Crystal; Symmetry; System; Method; Volume [Å³/atom]; lab value
Hf3GeN; No. 63; +0.8% equibiaxial strain in (100); GGA-PBEsol; 15.9; -
β-AgGaO2; -; +0.5% equibiaxial strain in (100); PET-OMat-S (machine-learned potential); 14.2; unstrained AgGaO2 (Pna21): volume 13.59 Å³/atom (293 K, diffraction)
Hf4Ru3Co; Pmmm; -0.5% biaxial strain in the (001) plane; PET-OMat-S (machine-learned potential); 16.7; -
MgTl2CdF6; No. 123; pressurized to 6 GPa; GAM; 15.3; -